DFT results

- KGdP4O12 (C2/c): r²SCAN+SOC spin-only saturation magnetization μ₀M_s 0.34 T
- BaAcMnO4 (#107): r²SCAN+U avg. Bader charge (Ba) 1.52 e, avg. Bader charge (Mn) 1.75 e, avg. Bader charge (Ac) 2.23 e, avg. Bader charge (O) -1.38 e
- ordered Mg1.5Zn4.5Ga (#71): r²SCAN second-order elastic constant C44 15.4 GPa, second-order elastic constant C55 14.1 GPa, second-order elastic constant C66 28.2 GPa
- LiBaSb (P63/mmc): r²SCAN+rVV10 shifted to the HSE06 gap index of refraction at 589 nm for light polarized perpendicular to the c-axis 4.04, index of refraction along c at a wavelength of 589 nm 3.73
- Cs2U2NpSe6 (#12): r²SCAN+rVV10 unsigned on-site spin magnetic moment (U, w/ SOC) 2.25 Bohr magnetons, unsigned on-site spin magnetic moment (Np, w/ SOC) 3.53 Bohr magnetons, net μ_spin (SOC) 8.64 μB per formula unit
- orthorhombic MgSiN2 (Pna21): HSE06 calculated minimum direct energy gap 5.98 eV, calculated band gap in the presence of spin-orbit coupling 5.53 eV [measured: band gap = 5.6 eV (wurtzite-type superstructure, orthorhombic, powder, X-ray absorption and emission spectroscopy); MgSiN2 (Pna21): smallest direct gap = 6.35 eV (film, optical transmittance)]
- HgCl2·H2O (#36): r²SCAN+rVV10 heat of formation -0.88 eV per atom
- SrLa4P5 (Immm): r²SCAN+rVV10 unscreened Drude plasma energy 2.26 eV, minimum principal-axis bare plasma energy ħω_p,min 1.76 eV, lowest plasmon energy ħω_pl 10.58 eV, αs (opaque sample) 68 %, visible light transmission (VLT) through a 10 nm film 56 %, width of the energy range where the principal components of Re ε differ in sign 0.00 eV
- C16H15ClN2OS (#2): r²SCAN+rVV10 nearest-neighbour C–Cl distance 1.74 Å
- SrY3Ru (#194): r²SCAN plasma frequency 1.73 eV, rms electron group velocity at EF 2.48 ×10⁵ m/s, interconnect figure of merit ρλ 44.8 ×10⁻¹⁶ Ω m², plasma frequency along the direction where it is lowest 1.52 eV, largest principal value of ωp 2.08 eV, ρ0λ along the best axis 34.1 ×10⁻¹⁶ Ω m²
- LiMg6ScO8 (#123): r²SCAN avg. Bader charge (Li) 0.89 e, avg. Bader charge (Mg) 1.74 e, avg. Bader charge (Sc) 2.06 e, avg. Bader charge (O) -1.68 e
- Ag2CuTaTe4 (P-42m): r²SCAN+rVV10 E(VB) − E(VB−1) 0.05 eV
- SrIn2Ga2 (#139): r²SCAN In quadrupolar coupling constant CQ (absolute value) 176 MHz, highest pure quadrupole resonance frequency of indium 29.3 MHz, principal EFG component Vzz at the Ga site -2.24 ×10²¹ V/m², EFG asymmetry parameter η at the Ga site 0.00, Ga quadrupolar coupling constant CQ (absolute value) 9.26 MHz, highest pure quadrupole resonance frequency of gallium 4.63 MHz
- C6H16FeN2O6P2 (#2), Fe-57 Mossbauer data: r²SCAN+rVV10 Fe isomer shift relative to α-Fe -0.26 mm/s, Mössbauer quadrupole splitting of iron -0.57 mm/s, principal EFG component Vzz at the Fe site -3.26 ×10²¹ V/m², EFG asymmetry parameter η at the Fe site 0.60
- CsInUTe3 (#11): r²SCAN+rVV10 average Bader volume of Cs 39.6 Å^3, average Bader volume of In 27.0 Å^3, average Bader volume of U 23.3 Å^3, average Bader volume of Te 48.4 Å^3
- C12H8O4N2 (#2): r²SCAN+rVV10 electron effective mass me* at 7° to [01−1] 0.53 m_e, electron effective mass me* at 29° to [111] 1.7 m_e, electron effective mass me* at 6° from a 5.6 m_e